triclinic Cu₂MnO₅ [P1̄, #2] was studied in r2SCAN+U, where its minimum manganese–oxygen bond distance d_min equals 1.64 Å and its minimum copper–oxygen bond distance d_min equals 1.85 Å.
rhombohedral PtCrO₂ [R3̄m, #166] was studied in r2SCAN+U, where its Fermi-level density of states equals 0.10 per eV per atom.
tetragonal Sc₂MgGa₉ [P4/mmm, #123] was studied in r2SCAN meta-GGA, where its real part of the dielectric function at 633 nm equals -24 and its imaginary part of the dielectric function at 633 nm equals 37.
monoclinic V₃O₄F₂ [Pc, #7] was studied in r2SCAN+U, where its electron effective mass mn* (density of states) equals 1.8 mₑ, its effective density of states at the conduction band edge at room temperature equals 6e+19 per cm³, its ΔE to next CB (same spin) equals 0.10 eV, its E_CBM(opposite spin) − E_CBM equals 1.28 eV, its hole eff. mass equals 6.1 mₑ and its effective hole mass for density of states calculations equals 7.9 mₑ.
hexagonal LaAuIn [P6̄2m, #189] was studied in r2SCAN meta-GGA, where its Fermi-level density of states equals 0.44 per eV per atom.
beta-platinum(IV) oxide was studied in HSE06 hybrid DFT, where its calculated lowest direct bandgap equals 2.18 eV, its calculated band gap including spin-orbit coupling equals 2.05 eV and its calculated smallest same-k valence-to-conduction gap with SOC equals 2.17 eV. In experiments on PtO2 (P-3m1), the band gap is 1.8 eV (nanostructure, quoted from Jin et al.).
triclinic C₂₀H₁₈F₄N₂NiO₆ [P1̄, #2] was studied in r2SCAN+rVV10, where its electron effective mass mn* (density of states) equals 4.1 mₑ, its effective density of states at the conduction band edge at room temperature equals 2.1e+20 per cm³, its ΔE to next CB (same spin) equals 0.01 eV, its E_CBM(opposite spin) − E_CBM equals 0.02 eV, its hole eff. mass equals 44 mₑ and its effective hole mass for density of states calculations equals 8.6 mₑ.
trigonal TlCaCrCl₆ [P3̄1c, #163] was studied in r2SCAN+U+rVV10, where its ΔE_hull equals 49 meV per atom, its density equals 3.30 g/cm3 and its spin-orbit-corrected formation energy per atom equals -1.754 eV atom⁻¹.
Within r2SCAN + SOC, orthorhombic SrCuScTeSe₂ [Cmcm, #63] is found to have a spin splitting of the valence band of 0.00 meV, a coefficient α of the SOC-induced valence-band spin splitting of 0.00 eV Å, a conduction-band spin splitting Δc of 0.00 meV and a conduction band spin splitting parameter αc of 0.00 eV Å.
Within r2SCAN meta-GGA, VWPt2 [Cmmm] is found to have a first-neighbor distance r(Pt–Pt) of 2.70 Å and a minimum vanadium–tungsten bond distance d_min of 2.70 Å.
monoclinic K₃Sr(CO₃)(PO₄) [P2₁/m, #11] was studied in r2SCAN + SOC, where its spin splitting of the valence band equals 0.00 meV, its coefficient α of the SOC-induced valence-band spin splitting equals 0.00 eV Å, its conduction-band spin splitting Δc equals 0.00 meV and its conduction band spin splitting parameter αc equals 0.00 eV Å.
Within r2SCAN+U, Sr2MnMoO6 [C2/c] is found to have a mean atomic volume of 12.8 Å^3/atom. Experiment gives Sr2MnMoO6 (P21/c) a volume of 12.81 Å³/atom (diffraction).
Within r2SCAN meta-GGA, Ag8OF6 [R-3] is found to have a volume-normalized absorption cross section of a small nanosphere in water (400–700 nm) of 11 μm²/μm³ and a volume-normalized absorption cross section of a small nanosphere in water (700–1350 nm) of 3.7 μm²/μm³.
monoclinic MnCo₂ [C2/m, #12] was studied in r2SCAN meta-GGA, where its mean Mn Bader volume equals 11.4 Å3 and its mean Co Bader volume equals 12.1 Å3.
hexagonal EuHg₃ [P6₃/mmc, #194] was studied in r2SCAN meta-GGA, where its largest sphere-integrated spin magnetic moment equals 6.89 Bohr magnetons.
Within r2SCAN meta-GGA, ScHf5 [P-62m] is found to have a volume-normalized absorption cross section of a small nanosphere in water (400–700 nm) of 12 μm²/μm³ and a volume-normalized absorption cross section of a small nanosphere in water (700–1350 nm) of 5.2 μm²/μm³.
Within r2SCAN+rVV10, triclinic UTa₂OS₆Cl₆ [P1̄, #2] is found to have a bulk modulus B of 14 GPa.
tetragonal Ca₂Pd₄AuSn₃ [P4̄m2, #115] was studied in r2SCAN meta-GGA, where its free-carrier plasma energy without interband screening equals 4.79 eV, its smallest principal value of unscreened ħω_p equals 3.42 eV, its lowest plasmon frequency equals 11.13 eV, its localised surface plasmon Q factor (−ε1/ε2) for 633 nm light equals 1.2, its solar absorptance αs (opaque) equals 31 % and its luminous transmittance T_lum for a 10 nm thin film equals 45 %.
trirutile zinc tantalate was studied in r2SCAN shifted to the HSE06 gap, where its refractive index at 589 nm (E ⊥ c) equals 2.20 and its refractive index at 589 nm for light polarized along c equals 2.27.
tetragonal SrCuAgSn₂ [I4̄m2, #119] was studied in r2SCAN meta-GGA, where its mean net atomic charge of Sr from Bader analysis equals 1.41 e, its mean net atomic charge of Cu from Bader analysis equals -0.24 e, its mean net atomic charge of Ag from Bader analysis equals -0.47 e and its mean net atomic charge of Sn from Bader analysis equals -0.35 e.
triclinic NaAgZr₂F₁₁ [P1̄, #2] was studied in r2SCAN meta-GGA, where its ratio of bulk to shear moduli (K/G) equals 1.77, its speed of sound (longitudinal) equals 3.77 km/s, its transverse wave speed cT equals 2.14 km/s, its average sound speed v_avg equals 2.38 km/s, its θD equals 287 K and its minimum phonon thermal conductivity equals 0.74 W/m·K.
Within r2SCAN meta-GGA, ζ′-Ag₂Ga is found to have a bulk modulus B of 97 GPa.
Gd3CI3 [P21/m] was studied in r2SCAN+rVV10, where its CBM effective mass equals 0.47 mₑ.
Na2CN2 [C2/m] was studied in r2SCAN meta-GGA, where its mean Na Bader volume equals 8.7 Å3, its mean C Bader volume equals 6.9 Å3 and its mean N Bader volume equals 19.8 Å3.
Within HSE06 hybrid DFT, C14H10Cl2Fe2O4Si [C2/c] is found to have a calculated lowest direct bandgap of 4.43 eV and a calculated band gap including spin-orbit coupling of 4.39 eV.
tetragonal Ti₃AuGa₂ [P4/mmm, #123] was studied in r2SCAN meta-GGA, where its 4p orbital population per Ga atom (occupied states) equals 2.4 and its Ga 4p-band center vs. EF (occupied states) equals -3.22 eV.
Ti2RhIr [P4/mmm] was studied in r2SCAN meta-GGA, where its rigidity modulus equals 74.3 GPa, its elastic modulus equals 201 GPa, its Poisson coefficient equals 0.35, its density equals 11 g/cm3, its bulk modulus equals 226 GPa and its AU equals 0.18.
Within r2SCAN meta-GGA, rhombohedral CoNi₃Cu [R3m, #160] is found to have a bulk modulus B of 210 GPa.
Na3PuV2Se6 [C2/m] was studied in r2SCAN meta-GGA, where its mean atomic volume equals 22.6 Å^3/atom.
Within r2SCAN+rVV10, SrIn2Bi2 [Cmcm] is found to have an electric field gradient Vzz at Sr of 1.97 ×10²¹ V/m², an EFG asymmetry parameter η at the Sr site of 0.35, a Sr quadrupolar coupling constant CQ (absolute value) of 14.5 MHz and a highest NQR transition frequency for Sr of 2.39 MHz.
Within r2SCAN meta-GGA, orthorhombic ThRu₂B₂ [Fddd, #70] is found to have an intensity reflection coefficient at 450 nm of 48 %, an intensity reflection coefficient at 550 nm of 49 %, an intensity reflection coefficient at 633 nm of 54 % and an intensity reflection coefficient at 650 nm of 54 %.
Within r2SCAN meta-GGA, orthorhombic ScAl₂ [Cmmm, #65] is found to have a mean net atomic charge of Sc from Bader analysis of 1.28 e and a mean net atomic charge of Al from Bader analysis of -0.64 e.